Simulation summary

crystal	space group	case	lab value	method	remark	result
TlInB2O6	R-3	-	-	DFT (PBEsol)	-	atomic volume 11.0 Å^3/atom
AlTi3	No. 194	+2.4% biaxial strain in the (10-10) plane	unstrained AlTi3 (P63/mmc): volume = 16.72 Å³/atom (300 K, diffraction)	HISS	-	atomic volume 16.8 Å^3/atom
fluorite-type Sn2Pt	No. 225	-	volume = 22.25 Å³/atom (diffraction)	optB88-vdW	-	atomic volume 23.5 Å^3/atom
CrV4S4	No. 87	-	-	PET-OMat-S (machine-learned potential)	-	bulk modulus B 117 GPa
Cu4CoNb	No. 216	-	-	hybrid DFT (HSE06)	doubtful: a missing or small moment may come from starting with too little spin, or none; without LO-TO splitting	highest Γ-point phonon frequency 400 cm-1
Co3Sc4	No. 166	on the lattice of Sc4Ir3	-	DFT (PBEsol)	-	bulk modulus B 62 GPa
Al2Ga3P4Sb	No. 160	-2.25% biaxial strain in the (11-20) plane, other dimensions held	-	hybrid DFT (HSE06)	-	calculated minimum direct band gap 0.712 eV
RuTi8	No. 139	at 12 GPa	-	PET-OMAD-S (machine-learned potential)	-	atomic volume 14.5 Å^3/atom
Fe2YGe2	No. 139	+0.75% biaxial strain in the (001) plane	-	DFT (r2SCAN)	doubtful: it relaxed to a cell whose proportions differ from the given one's by over 8%	DOS within ~0.2 eV of E_F 0.363 states/eV per atom; spin polarisation in the vicinity of the Fermi level -19.10 %; max. atomic spin moment m_s 2.747 Bohr magnetons; strain energy 1.123 meV atom⁻¹; average in-plane normal stress (+ tensile, − compressive) 1.539 GPa
C20Cl14N4	No. 2	at 3 GPa	-	HSE06+D3	-	calculated band gap E_g 2.03 eV
Ni3Ir5	No. 119	-2.4% biaxial strain in the (001) plane	-	TM	-	DOS within ~0.2 eV of E_F 1.466 states/eV per atom
Al4In2As3P3	No. 156	+1.5% biaxial strain in the (0001) plane, other dimensions held	-	optPBE-vdW	-	effective mass of electrons 0.10 m₀